At the hybrid DFT (HSE06) level, rhombohedral ordered Ba0.5Sr0.5O (R-3m, #166) shows a calculated band gap of 4.0 eV.

At the hybrid DFT (HSE06) level, ZnWO4 (P2/c) shows a calculated band gap of 4.4 eV.

According to GW (G0W0 from r²SCAN), orthorhombic LiGaS2 (Pna2_1, #33) (start: r²SCAN) has a calculated band gap of 4.9 eV. Measurements on it find a band gap of 3.93 eV (300 K, optical absorption).

At the hybrid DFT (HSE06) level, CaSnN2 (Pna21) shows a calculated band gap of 2.5 eV. Experiment gives CaSnN2 (R-3m) a band gap of 2.3 eV (UV-vis diffuse reflectance).

At the DFT (r2SCAN) level, Ir2Au (P-3m1) shows a calculated band gap of 0.0 eV.

According to DFT (r2SCAN), monoclinic NaSb (P2_1/c, #14) has a calculated band gap of 0.7 eV. Experimentally, NaSb (P21/c) has a band gap of 0.82 eV.

At the r²SCAN+U level, Sr2CoGe2O7 (P-421m) shows a calculated band gap of 2.6 eV.

According to DD-r²SCANH with spin-orbit coupling, Mg2ZnS3 (Cmc21) has a calculated band gap of 5.2 eV.